DFT results

Formula, Symmetry, System, experiment, Method, Remark, Result
CuSnSeS2, C2/m, -, -, r2SCAN+rVV10, -, ΔHf -0.3 eV atom⁻¹
MgGeP2O8, C2/m, -1% uniaxial strain along [001], -, r2SCAN-L, -, V/N 10 Å³ per atom
MgCaZn3Se5 (magnesium calcium zinc selenide), Imm2, -, -, PBEsol, -, minimum optical phonon frequency ω_min at the Γ point (imaginary modes negative) 19.08 1/cm; direction-averaged optical dielectric constant 6.098; mean long-wavelength refractive index 2.469
Ag2TlPBr6, R-3, -, -, HSE06, -, calculated min. direct gap 2.630 eV
HfGeSe, P4/nmm, -, volume = 18.61 Å³/atom (diffraction), rev-vdW-DF2, -, V/N 19 Å³ per atom
Sc-Ti-Mn compound ScTiMn4, F-43m, -, -, SevenNet-0 (machine-learned potential), without LO-TO splitting, highest-frequency Γ mode without LO–TO splitting 317 1/cm
La-Pd-Pt compound LaPdPt4, Cmmm, -, -, MACE-MPA-0 (machine-learned potential), -, minimum optical phonon frequency ω_min at the Γ point (imaginary modes negative) 38.18 1/cm
V-Sn compound V2Sn, I4/mmm, -, -, OFR2, -, density of electronic states g(E) within roughly 0.2 eV on either side of the Fermi level 0.662 states/eV per atom; average band velocity magnitude at EF 3.232 10⁵ m/s